Computed values

Crystal  Space group  System  observed  Theory  Remark  Result
tetragonal PbTiO3  #99  Pb-site Si, 1 out of 8  -  r2SCAN+rVV10  -  calculated widest band gap in the vicinity of the Fermi level 1.452 eV; calculated electronic gap between occupied and empty levels 0.551 eV
trigonal NdAl2Ge2  #164  -  -  PBEsol  -  magnetic moment 0.72 Bohr magnetons per atom
monoclinic K2NaInBr4  #10  neutral Na monovacancy, 32-atom supercell, referenced to the pure elements  -  SevenNet-l3i5 (machine-learned potential)  -  formation energy 1.85 eV
monoclinic Sc4SbBi3  #13  -  -  LDA  doubtful: it includes the strain energy of another functional's geometry  formation enthalpy -0.79 eV/atom
orthorhombic CoGe  #62  -  CoGe (P213): band gap = 0 eV (metallic, no gap)  HSE06  -  calculated band gap 0.00 eV
tetragonal Pt4Cu5  #139  -  -  EAM (force field)  -  c44 74.47 GPa; highest Γ-point phonon frequency of the simulation cell 235.2 cm^-1; Hill-averaged Poisson ratio 0.380; longitudinal sound speed in the polycrystalline material 3.891 km/s; shear sound speed (polycrystalline) 1.710 km/s; elastic Debye temperature θD 247.2 K
tetragonal Ti2IrRhCo2Al2  #115  -  -  HSE06  -  electronic density of states near the Fermi level (within about 0.4 eV) 0.221 states/eV per atom; spin polarization near EF 99.48 %; largest on-site spin moment 1.571 Bohr magnetons
monoclinic Cu2HfSe2Te  #12  (110)-oriented surface, film thickness 7.7 Å  -  PET-OMat-S (machine-learned potential)  -  surface energy σ 0.44 J/m²
orthorhombic NbCoAl  #62  (100)-oriented surface, film thickness 12.1 Å  -  HSE06  -  work function Φ 4.08 eV
MnFe3Se4  P-42m  As substituting for Se, 1 in 16  -  PET-OMat-S (machine-learned potential)  doubtful  energy of substitution 0.61 eV
tetragonal Ag4Cu  #87  (100)-oriented surface, film thickness 9.5 Å  -  HSE12  -  calculated band gap 0.00 eV
Y6P2As3Sb  C2/m  -  -  r2SCAN  -  ρ 5.223 g/cm3; ⟨dNN⟩ 2.862 Å; lattice parameter a 18.00 Å; lattice constant b 4.126 Å; c 8.282 Å; β (conventional cell) 103.2 °